Ag3Mg2Sr [No. 191] by PBEsol → density of states within about 0.4 eV of the Fermi level 0.463 states/eV per atom
GaTiSi [No. 63], at a pressure of 12 GPa by optB86b-vdW → density of states within about 0.2 eV of the Fermi level 0.477 states/eV per atom
ZnGdAsO [No. 166] by HSE06 (remark: doubtful) → mean electron effective mass 0.65 m_e
fluorite-type SnO2 [No. 225] by optPBE-vdW → volume 11 Å³/atom; vs lab value: SnO2 (P42/mnm): volume 11.92 Å³/atom (diffraction)
BiTl2YSe4 [No. 10] by r2SCAN → density 7.139 g/cm³, mean distance to the nearest neighbour 3.003 Å, lattice constant a 7.341 Å, lattice constant b 4.218 Å, lattice constant c 8.056 Å, β of the conventional cell 107.6 °
CoCsO2 [No. 129] by HSE06 (remark: not the ground state) → density 5.110 g/cm³, mean distance to the nearest neighbour 2.091 Å, lattice constant a 3.894 Å, lattice constant c 9.597 Å, mean distance from the Cs site to its 5 nearest neighbours 3.027 Å
AlTi4O2S [No. 187] by MACE-MPA-0 (machine-learned potential) (remark: doubtful: it relaxed to a cell whose proportions differ from the given one's by over 8%) → elastic constant C44 96.13 GPa, Poisson's ratio (Hill average) 0.309, longitudinal speed of sound in a polycrystal 7.277 km/s, transverse speed of sound in a polycrystal 3.827 km/s, elastic Debye temperature 546.7 K
NbW2MoB4 [Amm2] by MS-PBEl → volume 11 Å³/atom
anti-K2NiF4-type Ca4Sb2O by PBEsol → elastic constant C33 94.96 GPa, elastic constant C44 28.15 GPa, Poisson's ratio (Hill average) 0.231, longitudinal speed of sound in a polycrystal 5.005 km/s, transverse speed of sound in a polycrystal 2.958 km/s, elastic Debye temperature 334.1 K
Zn5MgO6 [No. 164] by r2SCAN → static dielectric constant 21
MgZr2 [No. 139] by PBEsol (remark: without LO-TO splitting) → highest zone-center phonon frequency 216 cm-1
Cd2SrRb2O4 [No. 12] by MACE-MPA-0+D3(BJ) (machine-learned potential) → formation energy -1.7 eV/atom
Al4CuCoTi4 [No. 38] by r2SCAN → formation energy -0.4 eV/atom
HfPtPdCu [I-4m2], +2.4% biaxial strain in the (001) plane by r2SCAN (remark: without LO-TO splitting) → highest zone-center phonon frequency 169 cm-1
AlRh2Ta [No. 123] by PET-MAD-S 1.6 (machine-learned potential) → lowest optical phonon at the zone centre (negative if imaginary) 109.8 cm⁻¹
ordered Mg0.5Zn0.5Se [No. 166] by PBEsol → lowest optical phonon at the zone centre (negative if imaginary) 56.88 cm⁻¹